DFT results

Compound & Symmetry & System & Theory & V/N [A^3/atom] & experiment \\
\hline
monoclinic TiNb6Se13 & Pm, monoclinic & - & r2SCAN+rVV10 & 26.6 & - \\
hexagonal Ba3(P2S6)S & P6_3, hexagonal & - & r2SCAN+rVV10 & 29.9 & - \\
rhombohedral Ti4GeC3 & R-3m, rhombohedral & - & r2SCAN & 11.8 & - \\
orthorhombic ordered GaSb0.5As0.5 & Pna2_1, orthorhombic & - & r2SCAN+rVV10 & 25.3 & - \\
Ge4Se3S & P63mc & - & r2SCAN+rVV10 & 23.1 & - \\
rhombohedral TaSbN2 & R-3m, rhombohedral & - & r2SCAN+rVV10 & 14.6 & - \\
2H-NbS2 & P6_3/mmc, hexagonal & - & r2SCAN & 20.5 & - \\
hexagonal BaIr2Al9 & P6/mmm, hexagonal & - & r2SCAN & 19.4 & - \\
cubic Dy3SbO6 & I2_13, cubic & - & r2SCAN & 15.1 & - \\
tetragonal Co8Ge & I4/mmm, tetragonal & - & r2SCAN & 11.2 & - \\
antifluorite Li2O & - & - & HSEsol & 7.8 & volume = 8.22 Å³/atom (diffraction) \\
tetragonal CdBe4Te5 & I-4, tetragonal & - & r2SCAN & 24.8 & - \\
NdAlF6 & R-3 & - & r2SCAN & 14.6 & - \\
trigonal Ti36N42H & P3, trigonal & no spin & r2SCAN & 10.0 & - \\
cubic MgNi2Ga & Fm-3m, cubic & - & r2SCAN & 12.5 & - \\
rhombohedral Cs2Th2As3 & R-3m, rhombohedral & - & r2SCAN+rVV10 & 39.7 & - \\